Computed values

1. AuSnSb (space group F-43m, cubic): PET-OMAD-S (machine-learned potential) total-energy difference E − E_P-43m -6.12 meV atom⁻¹
2. Nb5P (space group Cmmm, orthorhombic): DFT (r2SCAN) atomic volume 16.9 Å3/atom
3. MgZnHg4S2Se4 (space group Cm, monoclinic): hybrid DFT (HSE06) atomic volume 26.5 Å3/atom
4. Np (space group P4/nmm), +3.6% biaxial strain in the (001) plane: SevenNet-l3i5 (machine-learned potential) atomic volume 18.8 Å3/atom [experiment: unstrained Np (Pnma): volume = 19.22 Å³/atom (diffraction)]
5. Ni6Al5Ge (space group Cmmm, orthorhombic): DFT (r2SCAN) ΔHf -0.58 eV per atom
6. MgAl2SnO6 (space group P-3m1): DFT (LDA) (remark: doubtful: it includes the strain energy of another functional's geometry) ΔHf -2.73 eV per atom
7. HfFeGa2 (space group Cmcm, orthorhombic): SevenNet-0 (machine-learned potential) (remark: without LO-TO splitting) highest Γ-point phonon frequency 239 cm-1
8. Pd2NiGa (space group P4/mmm, tetragonal): PET-OMat-S (machine-learned potential) atomic volume 13.9 Å3/atom